DFT results

RuAl2 (Fddd), at 4 GPa / HSE06@PBE / theoretical band gap: 0.54 eV [experimental value: RuAl2 (Fddd) at ambient pressure: band gap = 0.3 eV (polycrystal, 95% dense, Arrhenius fit of resistivity above 500 K)]
ordered ZrSiSe$_{0.25}$S$_{0.75}$ (I4mm) / PET-OMAD-S (machine-learned potential) / G$_{Hill}$: 80.28 GPa / Hill-averaged Young's modulus: 198.5 GPa / maximum zone-centre vibrational frequency of the computational cell: 384.2 cm^-1 / mixing enthalpy with respect to P4/nmm ZrSiS and P4/nmm ZrSiSe: 9.210 meV per atom / Poisson's ratio (Hill): 0.236 / longitudinal sound speed in the polycrystalline material: 6.602 km s⁻¹
Cu5InSb (P4/mmm) / r²SCAN / N(E) within ~0.2 eV of E$_{F}$: 0.313 states/eV per atom
HfZnO$_{3}$ (R$\bar{3}$) / PBEsol / relative permittivity ε$_{r}$ (electronic contribution, averaged over directions): 4.774 / long-wavelength refractive index n$_{∞}$ averaged over polarisation directions: 2.185 / optical birefringence (extraordinary minus ordinary): -0.132